Computed values

1. Fe4Ni5 (I4/mmm), (100) face, 15.0-Å-thick slab: HSE06 mean density of states in a window of roughly ±0.2 eV centred on EF 0.212 states/eV per atom, maximum site-projected spin moment 3.348 μ_B
2. Co2Ge (P4/nmm): BEEF-vdW mean density of states in a window of roughly ±0.4 eV centred on EF 1.099 states/eV per atom, spin polarization P close to the Fermi level -62.66 %, maximum site-projected spin moment 0.992 μ_B
3. AgGaMgPt (F-43m), In on the Mg site (InMg), 1/8 substitution: r²SCAN mean density of states in a window of roughly ±0.4 eV centred on EF 0.305 states/eV per atom
4. In8SSe4Te3 (P3m1), neutral In vacancy (VIn) (site 3 of 8), simulation box of 48 atoms: r²SCAN+D3(BJ) (remark: doubtful: the moment doesn't fit the electron count, so bands are partly filled on this k-mesh) calculated width of the largest electronic gap close to EF 0.556 eV, calculated energy gap between occupied and unoccupied states 0.000 eV
5. AgInPd2Sc4 (C2/m): PBEsol mean density of states in a window of roughly ±0.4 eV centred on EF 0.812 states/eV per atom
6. RhRuSi2Sr (I-4m2), (100) face, 8.3-Å-thick slab: r²SCAN mean density of states in a window of roughly ±0.2 eV centred on EF 0.488 states/eV per atom
7. AuBi2Mg6 (P-62m), (10-10) face, 19.8-Å-thick slab: SCAN+rVV10 work function Φ 3.85 eV
8. Hf2Zr3Rh3 (Immm), (100) surface, 6.8 Å film: r²SCAN work function Φ 3.69 eV
9. Co2Ge2Nb (I4/mmm): PET-OMat-S (machine-learned potential) atomic volume 14.1 Å^3/atom
10. Co3W, film, in (100) orientation,, thickness ≈ 8 Å, indexed as {0001} in the underlying hexagonal cell, Cu substituted for the outermost Co: PBEsol mean distance to the closest neighbouring atom 2.425 Å, geometric thickness (center to center of the outermost atoms) 6.390 Å, nearest-neighbor distance between a substituted site and the rest of the film 2.545 Å
11. Cs2Hg2SnTe4 (C2/m): r²SCAN (remark: doubtful) average electron effective mass 0.51 m_e
12. RbO8 (C2/m), (100) surface, 7.0 Å film: r²SCAN (remark: doubtful: it includes the strain energy of another functional's geometry) γ_surf 0.08 J m⁻²
13. Al11RuY (P-1), neutral Al vacancy (VAl) (next to 10 Al), simulation box of 26 atoms: r²SCAN mean outward NN displacement Δr around the defect -0.079 Å, largest displacement magnitude among host-lattice atoms 0.216 Å
14. perovskite CaHfO3: HISS calculated width of the largest electronic gap close to EF 7.034 eV, calculated energy gap between occupied and unoccupied states 7.034 eV
15. Co2CuNb (Fm-3m), (110) face, 4.1-Å-thick slab: PBEsol γ_surf 2.52 J m⁻²
16. PdTl2F6 (Fm-3m), (110) surface, 6.0 Å film: PBEsol ionization energy 7.25 eV
17. MgO (Ibam), As on the O site (AsO) (site 2 of 3), 1/24 substitution: r²SCAN lattice parameter along the a axis 6.202 Å, lattice parameter b 21.61 Å, length of lattice vector c 4.256 Å, average bond length at the dopant site (5 nearest neighbors) 2.388 Å, volumetric strain based on volume per atom 5.184 %
18. Fe2Mn5Ni3 (Cmmm): SevenNet-0 (machine-learned potential) lowest optical phonon frequency at Γ (imaginary shown as negative) 40.14 cm^-1
19. Cu11LaNi (P-1), neutral H interstitial (H_i), simulation box of 26 atoms: HSE12s mean density of states in a window of roughly ±0.4 eV centred on EF 0.263 states/eV per atom
20. CuI (P-3m1): rVV10 atomic volume 27.2 Å^3/atom; vs experimental value: CuI (F-43m): volume = 29.08 Å³/atom (diffraction)
21. BeNaP (P4/nmm), (100) face, 5.6-Å-thick slab: PBEsol EA 3.09 eV
22. InSb3Se6 (P2_1/m), (010) face, 6.1-Å-thick slab: HSEsol (remark: doubtful) ionization energy 5.03 eV
23. LaMg8Zn4 (C2/m), Li on the Mg site (LiMg) (12-fold site), 1/16 substitution: HSE06 (remark: doubtful) mean density of states in a window of roughly ±0.4 eV centred on EF 0.295 states/eV per atom
24. Cu11Al (P-62m), (10-10) surface, 3.8 Å film: r²SCAN mean distance to the closest neighbouring atom 2.442 Å, film thickness t from the outermost nuclear positions 2.432 Å, shortest interatomic distance 2.393 Å